First-principles data

## WMoS4 (Pmma), sheet, 2 layers
PBE0@PBE results
ionisation energy: 5.94 eV

## TiSn3S8 (R-3m), P substituting for S (next to 2 Sn and 1 Ti), 1 in 16
DFT-HSE06 results
calculated max. energy gap near E<sub>F</sub>: 1.057 eV
calculated energy gap between occupied and unoccupied states: 1.057 eV
total spin moment m<sub>s</sub> of the cell: 1 μB
largest local magnetic moment (spin contribution): 0.338 μB

## ordered W<sub>0.5</sub>Mo<sub>0.5</sub>O<sub>2</sub> (Cm, monoclinic)
DFT-HSE06 results
calculated E<sub>gap</sub>: 1.44 eV

## SbVSe<sub>4</sub>(110) slab (Imma, orthorhombic), 7.7 Å slab
DFT-PBE results
remark: doubtful: it includes the strain energy of another functional's geometry
specific surface energy: 0.15 J m-2

## β-Si3N4 (P63/m)
HSE06@PBE results
calculated E<sub>gap</sub>: 5.71 eV
measured: Si3N4 (amorphous): band gap 5.0 eV (approximate value)

## In<sub>4</sub>Al<sub>2</sub>Ga<sub>2</sub>S<sub>3</sub>Se<sub>5</sub> (Pm, monoclinic)
PBE+D3(BJ) results
density: 4.600 g/cc
average nearest-neighbor distance ⟨d<sub>NN</sub>⟩: 2.462 Å
unit-cell parameter a: 6.626 Å
lattice parameter b: 3.819 Å
lattice constant c: 16.32 Å
angle between the a and c axes of the conventional cell: 90.29 degrees

## MoPI (P63mc), S substituting for I, 1 in 8
r2SCAN+rVV10 results
D(E) averaged from about 0.4 eV below to about 0.4 eV above E<sub>F</sub>: 0.253 states/eV per atom

## molysite (FeCl3) (R-3)
rev-vdW-DF2 results
remark: not the ground state
largest local magnetic moment (spin contribution): 3.838 μB
measured: ordered moment 4.3 μB (for Fe, at 4.2 K, by neutron diffraction)

## W<sub>2</sub>Mo<sub>2</sub>S<sub>5</sub>Se<sub>3</sub> (P3m1, trigonal), V<sub>S</sub><sup>0</sup> defect (site 5 of 5), supercell of 36 atoms
PBE0@PBE results
calculated max. energy gap near E<sub>F</sub>: 1.527 eV
calculated energy gap between occupied and unoccupied states: 1.527 eV

## MgGeN<sub>2</sub> (R3m, rhombohedral), Ge<sub>i</sub><sup>0</sup> defect, vs. pure elements, 28 atoms/cell
DFT-PBE results
remark: doubtful: it includes the strain energy of another functional's geometry
ΔE<sub>f</sub>: 4.38 eV

## TiMoSi<sub>2</sub>(100) slab (P2<sub>1</sub>/m, monoclinic), 9.7 Å slab
DFT-PBEsol results
vacuum work function: 4.01 eV

## SrCaPBr(110) slab (P4/mmm, tetragonal), 9.2 Å slab
DFT-r2SCAN results
remark: doubtful: it includes the strain energy of another functional's geometry
specific surface energy: 0.32 J m-2

## Ga2NP (P3m1), (11-20) surface, 3.6 Å film
optB88-vdW results
ionisation energy: 5.66 eV

## BaHfZn2 (P4/mmm), (110) surface, 9.9 Å film
DFT-PBE results
average nearest-neighbor distance ⟨d<sub>NN</sub>⟩: 2.937 Å
slab thickness between the outermost nuclei: 9.168 Å
minimum atomic pair distance r<sub>min</sub>: 2.718 Å

## Zn<sub>3</sub>Hg<sub>3</sub>S<sub>4</sub>Se<sub>2</sub> (P1, triclinic)
PET-OMAD-S (machine-learned potential) results
VRH shear modulus G: 22.00 GPa
aggregate Young's modulus Y (VRH): 59.09 GPa
highest Γ-point phonon frequency of the simulation cell: 314.3 cm⁻¹
alloy formation enthalpy from the Cm parent compounds Hg<sub>3</sub>S<sub>2</sub>Se and Zn<sub>3</sub>S<sub>2</sub>Se: 16.14 meV per atom

## cuprite (Cu<sub>2</sub>O), (111) surface plane, 7.5 Å slab
CHGNet 0.3.0 (machine-learned potential) results
specific surface energy: 0.51 J m-2